Within GGA-PBEsol, rock salt ZrN is found to have a volume of 12 Å³/atom. Experimentally, it has a volume of 11.99 Å³/atom (diffraction).
GaMo4S8 (F-43m) was studied in HSE, where its spin moment of Mo equals 0.18 μB.
Heusler Ni$_2$TiGa was studied in r2SCAN-L, where its magnetic moment equals 0.0 μB/atom.
Within optB88-vdW, CuNb$_3$O$_8$ (P2$_1$/c, #14) is found to have a lattice constant a of 7.552 Å, a lattice constant b of 5.085 Å, a lattice constant c of 15.354 Å and a cell angle β of 107.20 degrees. Experiment gives it a = 7.536 Å (powder X-ray diffraction, on the paper's own axes).
Within PBE0, Ta$_2$NiS$_5$ (Cmcm, #63) is found to have a theoretical band gap of 1.2 eV. Experimentally, it has a band gap of 0.27 eV (orthorhombic layered Cmcm, single crystal, infrared spectroscopy).
AlB2-type UB$_2$ was studied in revTPSS, where its spin moment of U equals 0.00 μB.
AgAlTe$_2$ (I$\bar{4}$2d, #122) was studied in r2SCANh, where its volume equals 31 Å³/atom. As measured, it has a volume of 29.31 Å³/atom (diffraction).
Within r2SCAN0, GaNb$_4$S$_8$ (F$\bar{4}$3m, #216) is found to have a spin moment of Nb of 0.78 μB.
C54 TiSi$_2$ was studied in SCAN, where its lattice constant a equals 4.787 Å, its lattice constant b equals 8.232 Å and its lattice constant c equals 8.498 Å. In the lab, TiSi2 (Fddd) shows a = 4.8, b = 8.268, c = 8.552 Å (diffraction, on the paper's own axes).
CsBiGeS$_4$ (P2$_1$/c, #14) was studied in vdW-DF3-opt2, where its theoretical least direct gap equals 1.82 eV.
Within MS2, RhSi (P2$_1$/c, #14) is found to have a volume of 13 Å³/atom. Measurements on it find a volume of 13.04 Å³/atom (diffraction).
Within r2SCAN with independent particles and r2SCAN's gap, at long wavelengths, zircon (ZrSiO$_4$) (on the r2SCAN structure) is found to have a refractive index of 1.97 and a birefringence of 0.0631. As measured, ZrSiO4 (I41/amd) has a refractive index of 1.96 (zircon) and a size of the birefringence of 0.059 (zircon, high-type zircon).
Within BEEF-vdW, ε-Cu$_3$Sn (Cmcm, #63) is found to have a volume of 15 Å³/atom. When Cu3Sn (Cmcm) is measured, the volume is 14.29 Å³/atom (293 K, diffraction).
Within HSE06+D3, BeAlSiO4(OH) (P21/c) is found to have an electronic permittivity of 2.70.
Within PBE0, AlN (remark: the highest of several in any direction) is found to have a LO phonon at Γ of 932 cm⁻¹. Measurements on AlN (P63mc) find a zone-centre LO phonon of 890 cm⁻¹ (hexagonal, single crystal, A1, infrared spectroscopy).
α-ZrSi was studied in optB88-vdW, where its formation energy equals -0.9 eV/atom. Measurements on it find a formation enthalpy of -37 kcal/mol (FeB type, 298 K).
Within PBE+D3, SmBiW$_2$O$_9$ (Pnma, #62) is found to have a formation energy of -2.3 eV/atom.
orthorhombic K$_3$SbS$_4$ was studied in r2SCAN+rVV10, harmonic (remark: without LO-TO splitting), where its highest zone-center phonon equals 377 cm-1. Experiment gives it a highest zone-centre phonon of 390 cm⁻¹ (powder, Raman).
K$_2$AgVS$_4$ (Fddd, #70) was studied in r2SCAN+D3, where its volume equals 25 Å³/atom. Experiment gives it a volume of 26.18 Å³/atom (diffraction).
Pb$_7$O$_4$(BO$_3$)Br$_3$ (C2/c, #15) was studied in PBE0, where its volume equals 22 Å³/atom. When it is measured, the volume is 21.17 Å³/atom (293 K, diffraction).
sinoite (Si$_2$ON$_2$) was studied in r²SCAN, where its elastic constant C44 equals 146 GPa and its elastic constant C66 equals 80.0 GPa.
Ba(IO$_3$)$_2$·H$_2$O (C2/c, #15) was studied in r²SCAN, where its lattice constant a equals 13.220 Å, its lattice constant b equals 8.024 Å, its lattice constant c equals 9.031 Å and its cell angle β equals 131.30 degrees. Experimentally, it has b = 7.981 Å (single crystal, 295 K, single-crystal X-ray diffraction, on the paper's own axes).
La4Ni3O10 (Cmce) was studied in r2SCAN+rVV10, where its spin moment of Ni equals 1.29 μB.
pyrophanite (MnTiO$_3$) was studied in r2SCAN+D4 (remark: the highest polar mode's), where its TO phonon at Γ equals 671 cm⁻¹.
KEuPSe$_4$ (P2$_1$/m, #11) was studied in optB86b-vdW, where its magnetic moment equals 1.0 μB/atom.
Within PBE+U, gurimite (Ba$_3$V$_2$O$_8$) is found to have a formation energy of -3.0 eV/atom.
cubic perovskite RbCoF$_3$ was studied in revTPSS, where its spin moment of Co equals 2.57 μB. As measured, RbCoF3 (phase not stated) has an ordered moment of 3 μB (for Co, 4.2 K).
D03 Fe$_3$Al was studied in optB86b-vdW, where its elastic constant C33 equals 227 GPa, its elastic constant C44 equals 148 GPa and its elastic constant C66 equals 148 GPa. In the lab, it shows a C44 of 131 GPa (298 K).
Within RPBE, LiEuPSe$_4$ (Ama2, #40) (remark: it relaxed far from the starting structure) is found to have a lattice constant a of 9.260 Å, a lattice constant b of 10.371 Å and a lattice constant c of 9.120 Å. In experiments on it, a = 10.559, b = 10.415, c = 6.492 Å (crystal structure refinement, on the paper's own axes).
Within PBE+D3, Co2FeGa (Fm-3m) is found to have a formation energy of -0.3 eV/atom. As measured, it has a formation enthalpy of -103 kJ/mol (give or take 0.027, at 298 K, by direct synthesis calorimetry).
BaSn$_5$ (P6/mmm, #191) was studied in PBE+D3, where its longitudinal speed of sound equals 3.08 km/s, its transverse speed of sound equals 1.63 km/s and its Debye temperature equals 174 K. When it is measured, the Debye temperature is 182 K (roughly, from the low-temperature heat capacity, on a single crystal).
Within PBE0, alpha-BiB$_3$O$_6$ is found to have a bulk modulus of 52 GPa. Experiment gives it a bulk modulus of 38 GPa (high-pressure powder XRD).